Compound	Space group	System	experiment	Theory	V/N [Å3/atom]
scheelite-type calcium tungstate	-	at 6 GPa	CaWO4 (I41/a) at ambient pressure: volume = 13.02 Å³/atom (298 K, diffraction)	CHGNet 0.3.0 (machine-learned potential)	12.5
orthorhombic Sc2GaN3	Immm	at 20 GPa	-	DFT (PBEsol)	9.9
β-yttrium disilicate	-	-1% biaxial strain in the (100) plane	unstrained Y2Si2O7 (C2/m): volume = 12.91 Å³/atom (100 K, diffraction)	DFT (r2SCAN)	12.9
orthorhombic rubidium trisulfide (Rb2S3)	Cmc21	-	volume = 30.28 Å³/atom (diffraction)	DFT (PBEsol)	29.2
BiCrO3	P4mm	at 6 GPa	BiCrO3 (C2/c) at ambient pressure: volume = 11.77 Å³/atom (50 K, diffraction)	SevenNet-0 (machine-learned potential)	11.9
nickeline (nickel arsenide)	-	-1% biaxial strain in the (10-10) plane	unstrained NiAs (P63/mmc): volume = 14.07 Å³/atom (diffraction)	PET-OMat-S (machine-learned potential)	14.3
trigonal In4TeSeS2	P3m1	-	-	MACE-MPA-0+D3(BJ) (machine-learned potential)	29.8
tetragonal CoRuSi2	P4mm	at 6 GPa	-	DFT (PBE)	12.0